Simulation summary

Formula & Symmetry & System & Theory & Remark & Result & measured \\
\hline
In2GaP2As & P3m1 & - & DFT (r2SCAN) & doubtful: it includes the strain energy of another functional's geometry & formation enthalpy -0.39 eV/atom & - \\
ordered Mg$_{0.2}$Hg$_{0.2}$Zn$_{0.6}$Te & R3m & - & DFT-PBE & - & harmonic mean of the directional hole effective masses 0.160 m0 & - \\
bismuth zirconium tungsten oxide (Bi$_2$ZrWO$_8$) & C2 & -2.4% biaxial strain in the (010) plane & DFT-PBEsol & - & unit-cell parameter a 6.934 angstrom; b-axis length 11.49 angstrom; c-axis lattice parameter 5.001 angstrom; theoretical density 8.796 g/cm^3; average nearest-neighbor distance 1.993 angstrom; minimum distance from Zr to its nearest neighbors 1.988 angstrom & - \\
CaZrO3 & P4mm & - & DFT-PBEsol & doubtful: the cell is unstable against strain in DFT & elastic stiffness coefficient c$_{11}$ 238.8 GPa; elastic stiffness coefficient c$_{12}$ 59.67 GPa; elastic stiffness coefficient c$_{13}$ 94.44 GPa; elastic stiffness coefficient c$_{33}$ 139.5 GPa; elastic stiffness coefficient c$_{44}$ -6.91 GPa & - \\
NaYF$_4$ (sodium yttrium fluoride) & R-3m & on the lattice of NaScF4 & DFT (LDA) & - & computed band gap E$_g$ 7.06 eV & - \\
PbSiGe2 & P1 & - & PET-OMat-S (machine-learned potential) & - & mean atomic volume 27.0 Å3/atom & - \\
ordered Sn$_{0.5}$Ge$_{0.5}$Te & R-3m & -1% biaxial strain in the (11-20) plane & MACE-MPA-0 (machine-learned potential) & - & mean atomic volume 29.4 Å3/atom & - \\
V6PtPd & Pm-3 & +1.5% biaxial strain in the (001) plane & DFT-PBEsol & - & near-Fermi-level density of states (DOS, window half-width ≈ 0.2 eV) 1.415 states/eV per atom; E$_{strain}$ 7.899 meV atom⁻¹; mean in-plane stress (negative in compression) 6.329 GPa & - \\
Na3LiZn2S4 & Imm2 & at 5 GPa & DFT-PBEsol & - & mean atomic volume 17.3 Å3/atom & - \\
low cristobalite (silicon dioxide) & - & - & DFT-PBEsol & - & minimum optical phonon frequency ω$_{min}$ at the Γ point (imaginary modes negative) 45.24 1/cm; direction-averaged optical dielectric constant 2.254 & electronic permittivity 2.211 (in the basal plane) \\
beta-NaFeO2-type zinc germanium nitride & - & - & DFT (LDA) & doubtful: it includes the strain energy of another functional's geometry & formation enthalpy -0.46 eV/atom & - \\
strontium hafnium titanium oxide (Sr$_3$HfTi$_2$O$_9$) & P4/mmm & - & CHGNet 0.3.0 (machine-learned potential) & - & mean atomic volume 13.0 Å3/atom & - \\
MgZn2O3 & Cm & Cm order with 39% unlike pairs & PBEsol+D3 & - & formation enthalpy -1.94 eV/atom & - \\
rock-salt KCl & Fm-3m & - & PET-OMat-S+D3(BJ) (machine-learned potential) & - & formation enthalpy -2.23 eV/atom & formation enthalpy -436 kJ/mol (NaCl type) \\
NbV intermetallic & Cmmm & +1.5% shear strain between [100] and [001] & DFT (LDA) & - & computed band gap E$_g$ 0.00 eV & - \\
scandium niobium boride (ScNbB$_4$) & P6/mmm & - & PET-OMAD-S (machine-learned potential) & - & elastic stiffness coefficient c$_{44}$ 215.6 GPa; isotropic Poisson ratio (VRH) 0.140; longitudinal wave speed c$_L$ in a polycrystal 9.519 km/s; speed of sound (shear waves, polycrystal) 6.158 km/s; θ$_D$ from the mean sound velocity 955.0 K & - \\
BiGaInN & P3m1 & +3.38% shear strain between [11-20] and [1-100] & DFT-PBE & - & near-Fermi-level density of states (DOS, window half-width ≈ 0.2 eV) 0.204 states/eV per atom; Fermi velocity averaged over the Fermi surface 9.397 10⁵ m/s & - \\
Cs2AgSbI6 & P4/mmm & -2.25% uniaxial strain along [110], other dimensions held & PBE+D3 & - & computed band gap E$_g$ 0.00 eV & - \\
MgZnO2 & Cm & -1% uniaxial strain along [100] & DFT-PBE & - & d$_{max}$ from Zn to its first coordination shell 2.016 angstrom; strain averaged over the two transverse directions 0.313 % & - \\
MnPtSb & F-43m & - & DFT (r2SCAN) & - & near-Fermi-level density of states (DOS, window half-width ≈ 0.2 eV) 0.302 states/eV per atom; Fermi velocity averaged over the Fermi surface 8.129 10⁵ m/s; spin polarisation near the Fermi level 42.22 %; maximum site-projected spin moment 4.121 μ_B & ordered moment 4.02 μB (half-Heusler, for Mn, spin moment only, XMCD sum rules) \\
Sn3Zn2O5 & R-3m & - & MACE-MPA-0 (machine-learned potential) & - & minimum optical phonon frequency ω$_{min}$ at the Γ point (imaginary modes negative) -168.3 1/cm & - \\
titanium tin nitride (TiSn$_2$N$_4$) & I-42d & - & PET-MAD-S 1.6 (machine-learned potential) & - & mean atomic volume 14.3 Å3/atom & - \\
anatase TiO2 & I41/amd & -3% biaxial strain in the (110) plane & RPBE & without LO-TO splitting & highest Γ-point phonon frequency 610 1/cm & unstrained TiO2 (anatase, I41/amd): highest zone-centre phonon 639 cm⁻¹ (powder, Raman) \\
In5Sn & C2/m & -0.75% biaxial strain in the (010) plane & DFT-PBEsol & - & mean atomic volume 25.6 Å3/atom & - \\
tungsten manganese boride (W$_3$Mn$_3$B$_4$) & Amm2 & +2% uniaxial strain along [001] & optB86b-vdW & - & near-Fermi-level density of states (DOS, window half-width ≈ 0.2 eV) 0.569 states/eV per atom; spin polarisation near the Fermi level 16.62 %; maximum site-projected spin moment 1.941 μ_B & - \\
barium titanium tantalum oxide (Ba$_2$TiTaO$_6$) & P4/mmm & -3% biaxial strain in the (001) plane, other dimensions held & DFT-PBEsol & - & computed band gap E$_g$ 0.00 eV & - \\
sodium titanium niobium oxide (NaTiNb$_2$O$_6$) & P4/mmm & - & DFT-PBEsol & doubtful & near-Fermi-level density of states (DOS, window half-width ≈ 0.2 eV) 0.369 states/eV per atom; spin polarisation near the Fermi level 49.19 % & - \\
lithium ruthenium manganese oxide (Li$_4$RuMnO$_6$) & C2 & - & PBE+U & - & total magnetic moment per atom 0.08 Bohr magnetons per atom & - \\
CuAlO$_2$ (cuprous aluminate) & I-42d & - & vdW-DF-cx & doubtful & near-Fermi-level density of states (DOS, window half-width ≈ 0.2 eV) 0.073 states/eV per atom & - \\
ordered Sn$_{0.25}$Ge$_{0.25}$Si$_{0.5}$O$_2$ & P2/m & - & rigid-ion Morse (force field) & - & modulus of rigidity (Hill average) 125.5 GPa; Young's modulus (Voigt–Reuss–Hill average) 326.7 GPa; highest phonon frequency at q = 0 for the cell used in the calculation 997.2 1/cm; relative energy E$_{rel}$ (reference: Pmmm ordering) 1.247 meV atom⁻¹ & - \\
tungsten tin telluride (WSn$_3$Te$_8$) & P-6m2 & - & rVV10 & - & formation enthalpy 0.08 eV/atom & - \\
AsIn$_4$N$_3$ & Amm2 & -1% biaxial strain in the (010) plane & PET-OMAD-S (machine-learned potential) & - & E$_{strain}$ 1.814 meV atom⁻¹; mean in-plane stress (negative in compression) -1.542 GPa & - \\